DFT results

* Ni₃Ag₃Au₂In₁₆ in I222: DFT (PBEsol) ΔHf -0.10 eV per atom
* Zr₂TiSe₃Te₃ in Cm, 2D sheet, 1 layer: r2SCAN+D3(BJ) cleavage energy 0.36 J/m^2
* Ti6RuAlC4 in P-6m2: DFT (PBEsol) electronic density of states near the Fermi level (within about 0.4 eV) 0.391 states/eV per atom
* VNbO₄ in I4₁/a: r2SCAN+D3(BJ)-ATM net spin moment 0.33 μ_B/atom
* (100) AuAl surface in P4/nmm, 10.6 Å film: PET-OMAD-S (machine-learned potential) E_surf 1.16 J/m^2
* K2AuAsS4 in P21/m, neutral As vacancy, 32-atom cell: r2SCAN meta-GGA average nearest-neighbor outward relaxation at the defect site -0.586 Å, maximum displacement of a host atom from its unrelaxed position 2.012 Å
* Co4Zn in I4/m, (101) surface, 8.9 Å film: HISS (remark: doubtful: the cells may be in different spin or electronic states, so their differences needn't come from the stated change) net spin moment 1.47 μ_B/atom
* MnIrPtGa in I-4m2, Pt_{Ga}⁰ center, 32-atom cell, from the pure elements: r2SCAN meta-GGA formation energy E_f 1.14 eV
* ScPd in Cmcm, (001) surface, 8.9 Å film: PET-OMat-S (machine-learned potential) E_surf 1.25 J/m^2
* ordered Cd₀.₂₅Hg₀.₇₅As₂ in C222: PET-OMat-S (machine-learned potential) ΔHf 0.04 eV per atom
* Zr₂TiPd₂Ni₂As₄ in Pm: HSE06 hybrid DFT calculated Eg 0.00 eV
* MgPt₇ in Fm-3m, Pd_{Pt} center (next to 12 Pt), 1 in 28: MACE-MPA-0 (machine-learned potential) substitution energy 0.04 eV
* (100) SrCeI₄ surface in C2/c, 4.2 Å film: r2SCAN meta-GGA net spin moment 0.33 μ_B/atom
* CaTiGe₂O₇ in C2, N_{O} center (site 2 of 4), 1 in 21: DFT (PBEsol) total spin magnetic moment of the cell 1 μ_B, largest atomic spin magnetic moment 0.606 μ_B
* V₂RhGa in I4/mmm, Zn_{Ga} center, 1 in 8: PET-OMAD-S (machine-learned potential) substitution energy 0.79 eV
* YScRhPt in P4mm, (110) surface, 7.0 Å film: EV93 vacuum work function 3.13 eV
* (11-20) TiSiC₂ surface in R3m, 6.3 Å film: r2SCAN meta-GGA average nearest-neighbour interatomic distance 1.875 Å, film thickness measured between the outermost atomic centers 4.724 Å, shortest interatomic distance d_min 1.775 Å
* Sc3CoCu2 in Cmmm, (010) surface, 13.4 Å film: r2SCAN meta-GGA net spin moment 0.01 μ_B/atom
* Pb₇Sn₂ in P-31m: vdW-DF-cx (remark: doubtful: it includes the strain energy of another functional's geometry) ΔHf -0.02 eV per atom
* NbOBr₂, substitutional vanadium on the Nb site in a sheet, 1 in 8: r2SCAN+SOC CBM depth below vacuum 4.73 eV
* Cu2TeS in P21: DFT (PBEsol) V/N 19.7 Å^3/atom
* BaSi₂ in Cmmm: SOGGA V/N 23.8 Å^3/atom [expt.: BaSi2 (P-3m1): volume = 25.20 Å³/atom (diffraction)]
* CdHfF₆, film, in (001) orientation,, about 8 Å thick, with H for the outermost F: HSE06 hybrid DFT CBM depth below vacuum 3.73 eV
* Y₅Ge₃ in P6₃/mcm: optB88-vdW electronic density of states near the Fermi level (within about 0.4 eV) 0.623 states/eV per atom
* SrFeRuO6 in P312: HSE06 hybrid DFT (remark: doubtful) net spin moment 0.00 μ_B/atom
* Ruddlesden–Popper Sr₄Ti₃O₁₀, Br_{O} center (site 1 of 4), 10% Br: DSH calculated energy gap between occupied and unoccupied states 4.057 eV, total spin magnetic moment of the cell 1 μ_B, largest atomic spin magnetic moment 0.745 μ_B
* Ca₂PtAuN in P4/mmm, Pt_{Au}⁰ center, 30-atom cell, from the pure elements: SCAN+rVV10 (remark: doubtful: it includes the strain energy of another functional's geometry) formation energy E_f 0.22 eV
* ScMn₂C₂ in Fddd: r2SCAN meta-GGA a-axis lattice constant 6.212 Å, unit-cell edge length b 7.979 Å, unit cell dimension c 8.526 Å, density 5.622 g/cc, average nearest-neighbour interatomic distance 1.969 Å, average distance from Sc to its 10 nearest neighbors 2.626 Å
* rock-salt AgCl in Fm-3m, Co_{Ag} center, 1 in 16: HISS calculated energy gap between occupied and unoccupied states 1.523 eV, total spin magnetic moment of the cell 2 μ_B, largest atomic spin magnetic moment 1.936 μ_B
* SrPt₂B in P3₂12, P_{B} center, 1 in 9: r2SCAN meta-GGA substitution energy -1.54 eV
* wadsleyite (Mg₂SiO₄), Te_{Mg} center (site 2 of 3), 1 in 16: HSE06 hybrid DFT calculated largest energy gap near the Fermi level 3.136 eV, calculated energy gap between occupied and unoccupied states 3.136 eV [expt.: undoped Mg2SiO4 (Pnma): optical gap = 8.4 eV (optical absorption and reflectivity)]
* Hf2PdCu in P4/mmm, (110) surface, 4.6 Å film: HISS electronic density of states near the Fermi level (within about 0.2 eV) 1.035 states/eV per atom